VBiO4 (Cmmm)
functional: GGA-PBE
V/N: 13 A^3/atom
expt.: VBiO4 (Pbcn): volume 13.51 Å³/atom (diffraction)

umangite (Cu3Se2)
functional: GGA-PBEsol
V/N: 17 A^3/atom
expt.: volume 17.56 Å³/atom (diffraction)

Sn3S2Se4 (R3), at 2 GPa
functional: PBE+D3(BJ)
V/N: 23 A^3/atom

In2GeSnO7 (Cm)
functional: GGA-PBEsol
V/N: 14 A^3/atom